According to PBE+D3(BJ), AlBNAs [P-6m2] (at 3 GPa) has a cell parameter a of 3.239 Å, a unit-cell edge length c of 6.088 Å, a density ρ of 3.804 g cm⁻³, a mean nearest-neighbour distance of 1.870 Å, a minimum first-shell distance around As of 1.870 Å and a first-shell As bond distance (max.) of 1.870 Å.
Experimentally, MgCr2O4 (I41/amd) has a = 5.894, c = 8.315 Å (5.7 K, synchrotron X-ray powder diffraction). Experimentally, MgCr2O4 (spinel, Fd-3m) has a density of 4.4 g/cm³. At the GGA-PBE level, MgCr2O4 [I41/amd] shows a cell parameter a of 5.977 Å, a unit-cell edge length c of 8.264 Å, a density ρ of 4.327 g cm⁻³ and a mean nearest-neighbour distance of 1.986 Å.
According to PBE+U, VMn3O6 [Cmmm] has a cell parameter a of 6.959 Å, a b of 9.985 Å and a unit-cell edge length c of 3.198 Å.
Measurements on P4S5 (β, P21/m) at ambient pressure find a density of 2.26 g/cm³ (single crystal, X-ray density, X-ray diffraction). According to r2SCAN+D3(BJ), P4S5 [P21/m] (at 3 GPa) has a cell parameter a of 6.109 Å, a b of 10.28 Å, a unit-cell edge length c of 6.349 Å, a density ρ of 2.626 g cm⁻³, a mean nearest-neighbour distance of 2.096 Å and a minimum first-shell distance around P of 2.088 Å.
At the GGA-PBE level, rhombohedral Au3AgSn4 [R3] ((0001)-plane biaxial strain: -0.5%) shows a cell parameter a of 8.711 Å, a unit-cell edge length c of 8.351 Å, a density ρ of 10.65 g cm⁻³, a mean nearest-neighbour distance of 2.890 Å, a minimum first-shell distance around Ag of 2.984 Å and a first-shell Ag bond distance (max.) of 3.203 Å.
In experiments on BaTiO3 (Amm2), a = 3.99, b = 5.669, c = 5.682 Å (diffraction, on the paper's own axes). In experiments on unstrained BaTiO3 (tetragonal, P4mm), the density is 6.08 g/cm³ (293 K). According to GGA-PBEsol, orthorhombic BaTiO3 (+3% uniaxial deformation along [010]) has a cell parameter a of 3.914 Å, a b of 5.855 Å, a unit-cell edge length c of 5.740 Å, a density ρ of 5.887 g cm⁻³, a mean nearest-neighbour distance of 2.054 Å and a minimum first-shell distance around Ti of 1.853 Å.
Experimentally, unstrained MgAg (beta', Pm-3m) has a density of 6.013 g/cm³ (single crystal, 350 K). At the LDA level, MgAg [R-3m] (-3% biaxial strain in the (0001) plane) shows a cell parameter a of 2.892 Å, a unit-cell edge length c of 13.79 Å, a density ρ of 6.588 g cm⁻³, a mean nearest-neighbour distance of 2.842 Å, a minimum first-shell distance around Ag of 2.842 Å and a first-shell Ag bond distance (max.) of 2.892 Å.
At the GGA-PBE level, Ti4MnAs [P4/mcc] shows a cell parameter a of 5.975 Å and a unit-cell edge length c of 5.429 Å.
At the rev-vdW-DF2 level, trigonal Sn6S [P-31c] ((0001)-plane biaxial strain: +1%) shows a cell parameter a of 6.334 Å, a unit-cell edge length c of 10.74 Å, a density ρ of 6.627 g cm⁻³, a mean nearest-neighbour distance of 2.872 Å, a minimum first-shell distance around S of 2.872 Å and a first-shell S bond distance (max.) of 2.872 Å.
When Ge3N4 (Fd-3m) is measured, a = 8.213 Å (γ, spinel) and the density is 6.57 g/cm³ (γ, spinel). At the GGA-PBEsol level, cubic spinel Ge3N4 shows a cell parameter a of 8.230 Å, a density ρ of 6.528 g cm⁻³ and a mean nearest-neighbour distance of 1.924 Å.
According to GGA-PBE, Ba4PbTi5O15 [P4/mmm] (+2.25% biaxial strain in the (001) plane) has a cell parameter a of 4.101 Å, a unit-cell edge length c of 19.73 Å, a density ρ of 6.187 g cm⁻³, a mean nearest-neighbour distance of 2.175 Å, a minimum first-shell distance around Ba of 2.852 Å and a first-shell Ba bond distance (max.) of 2.900 Å.
According to GGA-PBE, monoclinic TaNbS5 [Pm] has a cell parameter a of 4.913 Å, a b of 4.764 Å, a unit-cell edge length c of 7.790 Å, a density ρ of 4.165 g cm⁻³, a mean nearest-neighbour distance of 2.391 Å and a conventional unit-cell parameter β of 108.3 °.
At the PBE+D3(BJ) level, monoclinic BiSb3S2Te4 [Cm] (+1.6% uniaxial deformation along [100]) shows a cell parameter a of 19.84 Å, a b of 4.161 Å, a unit-cell edge length c of 7.185 Å, a density ρ of 6.492 g cm⁻³, a mean nearest-neighbour distance of 2.889 Å and a minimum first-shell distance around Bi of 3.021 Å.
According to GGA-PBEsol, orthorhombic Si2CSn [Pmm2] (external pressure of 5 GPa) has a cell parameter a of 3.163 Å, a b of 3.886 Å, a unit-cell edge length c of 5.366 Å, a density ρ of 4.704 g cm⁻³, a mean nearest-neighbour distance of 2.070 Å and a minimum first-shell distance around Sn of 2.202 Å.
According to GGA-PBEsol, tetragonal MnCo4Ni3 [P-4m2] has a cell parameter a of 3.490 Å, a unit-cell edge length c of 6.943 Å, a density ρ of 9.168 g cm⁻³, a mean nearest-neighbour distance of 2.441 Å, a minimum first-shell distance around Co of 2.430 Å and a first-shell Co bond distance (max.) of 2.492 Å.
At the GGA-PBEsol level, rhombohedral ZnSnAsSb [R3m] (-2% uniaxial deformation along [1-100]) shows a cell parameter a of 4.203 Å, a unit-cell edge length c of 21.25 Å, a density ρ of 5.756 g cm⁻³, a mean nearest-neighbour distance of 2.571 Å, a minimum first-shell distance around As of 2.459 Å and a first-shell As bond distance (max.) of 2.592 Å.
At the GGA-PBE level, Ir3Te5Se [Cm] shows a cell parameter a of 19.91 Å, a b of 4.020 Å, a unit-cell edge length c of 5.361 Å, a density ρ of 10.02 g cm⁻³, a mean nearest-neighbour distance of 2.620 Å and a conventional unit-cell parameter β of 91.38 °.
When unstrained TiSeTe (CdI2 type, P-3m1) is measured, the density is 5.79 g/cm³ (X-ray diffraction). According to rev-vdW-DF2, hexagonal TiSeTe [P-6m2] ((0001)-plane biaxial strain: +1.5%) has a cell parameter a of 3.636 Å, a unit-cell edge length c of 13.02 Å, a density ρ of 5.667 g cm⁻³, a mean nearest-neighbour distance of 2.697 Å, a minimum first-shell distance around Ti of 2.621 Å and a first-shell Ti bond distance (max.) of 2.772 Å.
Experimentally, Au2O3 (Fdd2) has a = 10.52, b = 12.827, c = 3.838 Å (diffraction, on the paper's own axes). Experimentally, unstrained Au2O3 (Fdd2) has a density of 11.33 g/cm³. At the GGA-PBEsol level, orthorhombic Au2O3 [Fdd2] (+0.8% uniaxial deformation along [001]) shows a cell parameter a of 10.44 Å, a b of 12.79 Å, a unit-cell edge length c of 3.941 Å, a density ρ of 11.15 g cm⁻³, a mean nearest-neighbour distance of 1.979 Å and a minimum first-shell distance around Au of 1.959 Å.
According to r²SCAN, hexagonal TaNbC2 [P-6] ((0001)-plane biaxial strain: +0.8%) has a cell parameter a of 5.348 Å, a unit-cell edge length c of 5.961 Å, a density ρ of 10.05 g cm⁻³, a mean nearest-neighbour distance of 2.172 Å, a minimum first-shell distance around Ta of 2.195 Å and a first-shell Ta bond distance (max.) of 2.220 Å.
According to r²SCAN, Sc2AlN3 [Immm] (+0.5% biaxial strain in the (001) plane) has a cell parameter a of 3.082 Å, a b of 4.459 Å, a unit-cell edge length c of 9.172 Å, a density ρ of 4.187 g cm⁻³, a mean nearest-neighbour distance of 2.133 Å and a minimum first-shell distance around Sc of 2.168 Å.
At the GGA-PBEsol level, orthorhombic CoCuSi2 [Pmc21] ((001)-plane biaxial strain: +2%) shows a cell parameter a of 3.393 Å, a b of 5.759 Å, a unit-cell edge length c of 5.078 Å, a density ρ of 5.980 g cm⁻³, a mean nearest-neighbour distance of 2.285 Å and a minimum first-shell distance around Si of 2.249 Å.
At the GGA-PBEsol level, monoclinic PbTiTa2Se8 [Cm] shows a cell parameter a of 18.62 Å, a b of 4.992 Å, a unit-cell edge length c of 6.898 Å, a density ρ of 6.514 g cm⁻³, a mean nearest-neighbour distance of 2.460 Å and a conventional unit-cell parameter β of 96.90 °.
At the GGA-PBE level, monoclinic Fe2Co2Pd3Ni [P2/m] ((001)-plane biaxial strain: +1.6%) shows a cell parameter a of 4.660 Å, a b of 2.687 Å, a unit-cell edge length c of 8.640 Å, a density ρ of 9.477 g cm⁻³, a mean nearest-neighbour distance of 2.584 Å and a minimum first-shell distance around Co of 2.547 Å.